Simulation summary

formula  symmetry  experimental value  method  result
BaNiO2  Cmcm  -  PBE+U  magnetic moment per atom 0.00 μB per atom
ZrRu2S4  Fd-3m  -  PBE  magnetic moment per atom 0.00 μB per atom
monoclinic Na4Sn3S8  #15  -  r2SCAN  calculated minimum direct band gap 2.22 eV
triclinic gadolinium borate  #2  GdBO3 (monoclinic pseudo-vaterite, C2/c): bulk modulus = 170 GPa (nanostructure, 300 K, synchrotron powder XRD in diamond anvil cell)  r2SCAN  bulk modulus B_0 105 GPa